LaAgO₂ (lanthanum silver oxide) in P-6m2, #187, -4.5% biaxial strain in the (0001) plane
functional: PBE
V/N: 17.3 Å³/atom

ordered Ga₀.₂₅Al₀.₇₅N in P-43m, #215
functional: PBEsol+D3
V/N: 10.6 Å³/atom

ordered Mg₀.₅Zn₀.₅O in P-4m2, #115, +1.2% biaxial strain in the (100) plane
functional: LDA
V/N: 11.8 Å³/atom

Ga₂AlBAs₄ in Pm, #6, at 1.5 GPa
functional: PET-OMat-S (machine-learned potential)
V/N: 20.6 Å³/atom

TiWCP in R3m, +1.2% biaxial strain in the (10-10) plane
functional: PET-MAD-S 1.6 (machine-learned potential)
V/N: 12.9 Å³/atom

proustite (silver thioarsenite)
functional: PET-OMat-S (machine-learned potential)
V/N: 22.7 Å³/atom
experimental value: volume 20.98 Å³/atom (diffraction)

silver(I) carbonate in C2/m, #12
functional: PBE+D3
remark: doubtful: it relaxed to a cell whose proportions differ from the given one's by over 8%
V/N: 13.2 Å³/atom
experimental value: Ag2CO3 (P21/m): volume 12.57 Å³/atom (diffraction)

YInAlN₃ (yttrium indium aluminum nitride) in I4mm, #107, at 2.5 GPa
functional: PET-OMAD-S (machine-learned potential)
V/N: 11.8 Å³/atom